DFT results

| compound | symmetry | expt. | functional | volume [Å³ per atom] |
|---|---|---|---|---|
| BaCaCuN | Cmcm | - | DFT-HSE06 | 23.8 |
| Heusler ScPd₂Sn | - | volume 17.19 Å³/atom (diffraction) | DFT-PBEsol | 17.1 |
| Ni2AlP | P21/c | - | r2SCAN+rVV10 | 12.1 |
| TaPd₉In₂ | I4/mmm | - | DFT-PBEsol | 15.4 |
| Ti4Ni2Al5 | P2/m | - | DFT-PBEsol | 15.1 |
| CaPtAl₃ | Fmm2 | - | r2SCAN+SOC | 19.6 |
| Mn₃SiGe | R-3m | - | PET-OMat-S (machine-learned potential) | 13.3 |
| TiFeAs | P-62m | - | DFT-PBEsol | 13.2 |
| Na₂HgF₄ | C2/m | - | DFT-HSE06 | 15.2 |
| LaIr₂Al₂ | P4/nmm | - | DFT-r2SCAN | 18.9 |
| Pb3O4 | P21/c | Pb3O4 (Pbam): volume 18.21 Å³/atom (240 K, diffraction) | r2SCAN+rVV10 | 18.3 |
| Nb6RuPd | Pm-3 | - | DFT-PBEsol | 16.7 |
| CaF2-type nickel disilicide | - | volume 13.17 Å³/atom (diffraction) | MACE-MPA-0 (machine-learned potential) | 13.5 |
| La₂Al₂PbGe₃ | P3m1 | - | DFT-r2SCAN | 25.1 |
| ZrNiGe half-Heusler | - | - | r2SCAN+rVV10 | 16.6 |
| omega-titanium | - | Ti (P63/mmc): volume 17.64 Å³/atom (diffraction) | DFT-r2SCAN | 17.0 |
| NiSn | P6₃/mmc | volume 18.18 Å³/atom (diffraction) | SevenNet-l3i5 (machine-learned potential) | 17.4 |
| MgCd₂S₂Te | P3m1 | - | DFT-HSE06 | 27.7 |
| nickel monogermanide | P4/nmm | NiGe (Pnma): volume 13.40 Å³/atom (diffraction) | r2SCAN+rVV10 | 12.8 |
| V₂W₂BC₃ | Cm | - | DFT-r2SCAN | 9.6 |
| InGa₃Se₃S | Pm | - | HSE06+D3 | 25.5 |
| Zn₆S₅Se | C222 | - | PET-OMAD-S (machine-learned potential) | 19.7 |
| Ta₈VMo₃ | I4mm | - | HISS | 16.9 |
| Zr5BN4 | I4/m | - | DFT-PBEsol | 12.3 |